Calculated properties

Within r2SCAN, Sc$_{2}$Bi (P4/nmm, no. 129) is found to have an average volume per atom of 25 Å³/atom.
Tantalum substituting for titanium in Ti$_{2}$NbSn (P4/mmm, no. 123) (substitution level 1/16) was studied in PBEsol, where its substitution energy equals 0.4 eV.
the Mg$_{4}$La$_{2}$PtPd(010) surface (Amm2, no. 38) (t$_{film}$ = 10.7 Å) was studied in HSE06 (remark: doubtful: it includes the strain energy of another functional's geometry), where its surface formation energy equals 1.0 J/m².
Within r2SCAN+SOC, VWMoPd (I4mm, no. 107) (remark: doubtful: it includes the strain energy of another functional's geometry) is found to have a formation energy referenced to the P4/nmm phases of V$_{2}$MoPd and W$_{2}$MoPd of 13.03 meV atom⁻¹.
Within PBEsol, Cr$_{3}$FeCo$_{8}$ (Cm, no. 8) is found to have an electronic DOS in a window of about ±0.4 eV centered on the Fermi energy of 1.247 states/eV per atom and a formation energy referenced to the Cmcm phases of CrCo$_{2}$ and FeCo$_{2}$ of -13.72 meV atom⁻¹.
Tantalum substituting for zirconium in HfZr$_{2}$TiSi$_{8}$ (Amm2, no. 38) (25% Ta-doped) was studied in HSE03, where its electronic DOS in a window of about ±0.4 eV centered on the Fermi energy equals 0.281 states/eV per atom.
Within HSE06, the In$_{3}$Ga$_{2}$PSb$_{4}$(11$\bar{2}$0) surface (R3m, no. 160) (t$_{film}$ = 6.6 Å) is found to have an ionization energy of 5.1 eV.
K2Sc2TeSeS2 (Cm) was studied in MACE-MPA-0 (machine-learned potential), where its arithmetic mean of the Voigt and Reuss shear moduli equals 21.56 GPa, its modulus of elasticity (Hill average) equals 53.49 GPa, its Γ-point frequency of the computational cell's topmost phonon branch equals 278.6 cm⁻¹, its formation energy referenced to the C2/m phases of KScTeS and KScSeS equals 6.234 meV atom⁻¹, its Poisson's ratio (Voigt–Reuss–Hill average) equals 0.240 and its aggregate compressional wave velocity V$_{P}$ equals 4.282 km s⁻¹.
The neutral nickel vacancy in LaPd$_{8}$Ni$_{4}$ (I4/mmm, no. 139) (vs. pure elements, 26 atoms/cell) was studied in PET-OMat-S (machine-learned potential), where its formation energy equals 1.1 eV.
Within PBEsol, a neutral lithium interstitial defect in Ge$_{2}$Si (P$\bar{3}$m1, no. 164) (Ge-rich case, periodic cell with 24 atoms) is found to have a formation energy of 0.1 eV.
Cadmium substituting for magnesium (next to 4 In and 8 Mg) in Mg$_{6}$InAl (P4/mmm, no. 123) (substitution level 1/24) was studied in PBEsol, where its substitution energy equals 0.0 eV.
Within HSEsol, ZrPd$_{3}$Ge$_{2}$ (Pmc2$_{1}$, no. 26) is found to have an electronic DOS in a window of about ±0.4 eV centered on the Fermi energy of 0.420 states/eV per atom.
Ac$_{4}$Cu$_{4}$O$_{4}$Se$_{3}$S (I4mm, no. 107) was studied in r2SCAN, where its average volume per atom equals 19 Å³/atom.
the TlCdBr$_{3}$(001) surface (Pnma, no. 62) (t$_{film}$ = 15.2 Å) was studied in HISS, where its computed E$_{g}$ (direct) equals 4.384 eV.
Within r2SCAN, the NbN(110) surface (I4$_{1}$md, no. 109) (t$_{film}$ = 4.1 Å) is found to have a surface formation energy of 2.8 J/m².
the Cu$_{2}$Ni$_{3}$Sn$_{2}$(010) surface (Cm, no. 8) (t$_{film}$ = 5.8 Å) was studied in LDA, where its electronic DOS in a window of about ±0.2 eV centered on the Fermi energy equals 0.598 states/eV per atom.
Within CHGNet 0.3.0 (machine-learned potential), the (010) surface of EuIrSn2 (Cmcm) (5.5 Å film) is found to have a surface formation energy of 0.3 J/m².
the ScMn$_{4}$P$_{2}$(001) surface (P4$_{2}$/mnm, no. 136) (t$_{film}$ = 9.1 Å) was studied in r2SCAN (remark: doubtful), where its surface formation energy equals 2.8 J/m².
A neutral zirconium-on-copper antisite in Zr$_{2}$CuTe$_{4}$ (Fd$\bar{3}$m, no. 227) (supercell size: 28 atoms) was studied in vdW-DF3-opt2, where its electronic DOS in a window of about ±0.4 eV centered on the Fermi energy equals 0.667 states/eV per atom.
Within HSE06, TaCo$_{5}$Al$_{4}$ (P4/mmm, no. 123) (remark: doubtful: it includes the strain energy of another functional's geometry) is found to have a ΔH$_{f}$ of -0.4 eV atom⁻¹.
Within PBEsol, RuRhNiAl$_{3}$ (P4mm, no. 99) is found to have a ΔH$_{f}$ of -0.8 eV atom⁻¹.
Within B3LYP, La$_{3}$Y$_{2}$ScO$_{9}$ (Cm, no. 8) is found to have a computed maximum gap around the Fermi energy of 5.656 eV and a computed HOMO-LUMO energy gap ΔE$_{HL}$ of 5.656 eV.
Ca4Bi2Sb (I-42d) was studied in PBEsol, where its electronic DOS in a window of about ±0.4 eV centered on the Fermi energy equals 0.586 states/eV per atom.
Within HSE06, the BaH$_{2}$TeO$_{2}$F$_{4}$(100) surface (Pmn2$_{1}$, no. 31) (t$_{film}$ = 4.1 Å) is found to have a computed E$_{g}$ (direct) of 6.626 eV. In the lab, bulk BaH2TeO2F4 (Pmn21) shows an optical gap of 5.9 eV.